Calculated properties

Task: estimate the HSE06 result for RhYH6 (R-3m) (-3% [0001] uniaxial strain, lateral dimensions fixed).
Answer: calculated electronic band gap 1.96 eV

Q: What does N12 give for Zr2V2C3 (C2/m)?
A: The calculated electronic band gap is 0.00 eV.

Task: estimate the HSE06 result for SnPbSe2 (Amm2).
Answer: calculated electronic band gap 0.83 eV

Q: What does PBEsol give for Ag4Li (Immm)?
A: The calculated electronic band gap is 0.00 eV.

In experiments on unstrained SiO2 (phase not stated), the band gap is 9.0 eV (300 K).
Q: What does HSE06 give for SiO2 (P6_322) ([0001] axis strained uniaxially by -1.6%)?
A: The calculated electronic band gap is 7.29 eV.

Q: What does HSE06 give for CrTa2Ba3O9 (P-3m1) (+2% [0001] uniaxial strain, lateral dimensions fixed)?
A: The calculated electronic band gap is 0.00 eV.

Q: What does rVV10 give for CCl3F3Sn (C2/m)?
A: The calculated electronic band gap is 3.31 eV.

Task: estimate the r²SCAN result for Ga5Mn2 (P4/mbm) (+1.2% isotropic strain within the (110) plane).
Answer: calculated electronic band gap 0.00 eV

Q: What does HSE06 give for Al2IrCoBe8 (P-4m2) (at 6 gigapascals)?
A: The calculated electronic band gap is 0.72 eV.

Task: estimate the LDA result for Ga2ScYO6 (P-3).
Answer: calculated electronic band gap 2.84 eV

Measurements on unstrained W2B (I4/mcm) find a band gap of 0 eV (a metal, no gap).
Task: estimate the HSE06 result for W2B (I4/mcm) ([001] axis strained uniaxially by -1.5%).
Answer: calculated electronic band gap 0.00 eV

Q: What does sX-LDA give for TaMg2O3 (P-3m1)?
A: The calculated electronic band gap is 0.00 eV.

Task: estimate the LAK result for Pd3PtGe2 (P-6m2).
Answer: calculated electronic band gap 0.00 eV

Q: What does PBEsol give for Al4GaRhSc (P4/mmm)?
A: The calculated electronic band gap is 0.00 eV.

Task: estimate the HSE06 result for B13C2 (R-3m).
Answer: calculated electronic band gap 0.00 eV

Measurements on TaGaO4 (P2/c) find a band gap of 4.61 eV (powder, diffuse reflectance).
Task: estimate the PBEsol result for wolframite-type TaGaO4 (P2/c).
Answer: calculated electronic band gap 3.46 eV

Q: What does MS2 give for Ta2PbBaO6 (P4/mmm) (-1% isotropic strain within the (001) plane)?
A: The calculated electronic band gap is 0.00 eV.

Q: What does PBEsol give for SrLi2GeS3Se (Cm)?
A: The calculated electronic band gap is 1.71 eV.

Task: estimate the r²SCAN+D3(BJ) result for Cs2SnCl3Br (I4mm).
Answer: calculated electronic band gap 1.67 eV

Q: What does LDA (VWN) give for NaInAsH (P63mc)?
A: The calculated electronic band gap is 0.73 eV.

Q: What does TM give for VMo2Se4Te2 (P3m1)?
A: The calculated electronic band gap is 0.00 eV.

In the lab, InNb3 (Pm-3n) shows a band gap of 0 eV (a metal, no gap).
Task: estimate the vdW-DF2 result for InNb3 (P4/mmm).
Answer: calculated electronic band gap 0.00 eV

Q: What does HISS give for Mo4Hf5 (P-3m1)?
A: The calculated electronic band gap is 0.00 eV.

Task: estimate the PBEsol result for Zn4SSe3 (Amm2) ([010] axis strained uniaxially by -0.5%).
Answer: calculated electronic band gap 1.33 eV

Task: estimate the HSE06+D3 result for W3S2Se2Te2 (P3m1) (at 1 GPa).
Answer: calculated electronic band gap 1.04 eV

Task: estimate the HSE06 result for ZrTi5O8 (Cmmm).
Answer: calculated electronic band gap 0.00 eV

Task: estimate the HSE06 result for Mg5B3O9F (Cm).
Answer: calculated electronic band gap 6.21 eV

Task: estimate the DD-RSH-CAM result for SrZn2O3 (Immm).
Answer: calculated electronic band gap 4.25 eV

Q: What does r²SCAN+SOC give for Ga2PSb (P3m1)?
A: The calculated electronic band gap is 0.00 eV.

Experimentally, unstrained Cr (Im-3m) has a band gap of 0 eV (a metal, no gap).
Q: What does OFR2 give for Cr (Im-3m) (+0.5% isotropic strain within the (001) plane)?
A: The calculated electronic band gap is 0.00 eV.

Experimentally, Hg3Bi2S2Cl8 (C2/m) has a band gap of 3.26 eV (optical measurement).
Q: What does HSE06@PBE give for Hg3Bi2S2Cl8 (C2/m)?
A: The calculated electronic band gap is 4.02 eV.

Q: What does HSE06 give for SnCo4Sc5 (P4/mmm) (remark: doubtful: it relaxed to a cell whose proportions differ from the given one's by over 8%)?
A: The calculated electronic band gap is 0.00 eV.